Calculated properties

Q: What does r2SCAN give for niobium dioxide (NbO2) (No. 88)?
A: The formation energy is -2.79 eV/atom.
Experimentally, NbO2 (deformed rutile, I41/a) has a formation enthalpy of -190.4 kcal/mol (298.15 K, third-law analysis of data at 1673-1823 K, H2 reduction equilibrium).

Task: estimate the r2SCAN result for LuYTi4Si2 (Amm2).
Answer: formation energy -0.53 eV/atom

Task: estimate the r2SCAN result for Sm3CF5 (R3m).
Answer: formation energy -3.37 eV/atom

Task: estimate the r2SCAN result for TlCuPd2Ra2 (No. 8).
Answer: formation energy -0.32 eV/atom

Q: What does r2SCAN+rVV10 give for CsSiN2H (Pca21)?
A: The formation energy is -0.81 eV/atom.

Q: What does r2SCAN give for VLaCa2O6 (No. 36)?
A: The formation energy is -3.28 eV/atom.

Task: estimate the r2SCAN result for Zn3S2F2 (I-4m2).
Answer: formation energy -1.64 eV/atom

Task: estimate the r2SCAN result for KAlSi (P4/nmm).
Answer: formation energy -0.15 eV/atom

Task: estimate the r2SCAN result for RhNdSb (No. 62).
Answer: formation energy -1.09 eV/atom

Q: What does r2SCAN give for AlTiRh2 (No. 225)?
A: The formation energy is -1.06 eV/atom.

Task: estimate the r2SCAN+rVV10 result for SnMg2PbO6 (No. 148).
Answer: formation energy -2.10 eV/atom

Q: What does r2SCAN give for Hf3NaP4 (No. 166)?
A: The formation energy is -1.19 eV/atom.

Q: What does r2SCAN give for TaAg3S4 (No. 215)?
A: The formation energy is -0.55 eV/atom.

Q: What does r2SCAN give for KNaLi4O3 (I4mm)?
A: The formation energy is -1.70 eV/atom.

Task: estimate the PBE result for cubic Laves phase Ir2Y.
Answer: formation energy -0.80 eV/atom
In experiments on it, the formation enthalpy is -178.2 kJ/mol (powder, direct synthesis calorimetry at 1473 K).

Q: What does r2SCAN give for double perovskite SmBa2SbO6?
A: The formation energy is -2.89 eV/atom.

Task: estimate the r2SCAN result for Na3ZnB5O10 (P21/c).
Answer: formation energy -2.42 eV/atom

Task: estimate the r2SCAN+rVV10 result for TiMgN2 (No. 166).
Answer: formation energy -1.63 eV/atom

Task: estimate the r2SCAN result for AlRhAcSi2 (No. 107).
Answer: formation energy -0.75 eV/atom

Q: What does r2SCAN+rVV10 give for LuSeCl (Pmmn)?
A: The formation energy is -2.32 eV/atom.

Q: What does PBE give for RuLaSi (No. 129)?
A: The formation energy is -0.78 eV/atom.

Q: What does r2SCAN give for NiHoSb2 (No. 129)?
A: The formation energy is -0.73 eV/atom.

Task: estimate the r2SCAN+rVV10 result for ThPbF6 (No. 11).
Answer: formation energy -3.80 eV/atom

Task: estimate the r2SCAN+rVV10 result for hafnium silicon selenide (HfSiSe) (No. 129).
Answer: formation energy -1.13 eV/atom

Q: What does HSE06+D3 give for Ga2TeS2 (No. 109)?
A: The formation energy is -0.68 eV/atom.

Q: What does r2SCAN give for strontium hexafluorogermanate (SrGeF6) (No. 166)?
A: The formation energy is -3.33 eV/atom.

Q: What does PBE give for HfOs (Pm-3m)?
A: The formation energy is -0.66 eV/atom.
Experiment gives it a formation enthalpy of -93.4 kJ/mol.

Task: estimate the r2SCAN result for Sn3RhNd (No. 107).
Answer: formation energy -0.61 eV/atom

Q: What does r2SCAN give for Ni2NdCa (No. 160)?
A: The formation energy is -0.19 eV/atom.

Task: estimate the r2SCAN+rVV10 result for lithium chlorosulfonate (LiSO3Cl) (No. 12).
Answer: formation energy -1.60 eV/atom

Task: estimate the PBE result for TaSr2TlO6 (No. 146).
Answer: formation energy -2.40 eV/atom

Q: What does r2SCAN+rVV10 give for AcPt2Pb (Imma)?
A: The formation energy is -0.79 eV/atom.